In2SSe2 (Cm), freestanding sheet, 1L nanosheet by HSE06@PBE → theoretical Eg (direct) 1.661 eV
w-BN by HSE03 → theoretical Eg (direct) 9.694 eV; vs observed: BN (hexagonal (layered), P63/mmc): smallest direct gap 6.42 eV (film, 300 K, photocurrent excitation spectroscopy)
AsBiSe2Te (R3m), freestanding sheet, 3L by HSE06@PBE → theoretical Eg (direct) 0.830 eV
Al3N2P (Imm2) by LAK → theoretical Eg (direct) 0.454 eV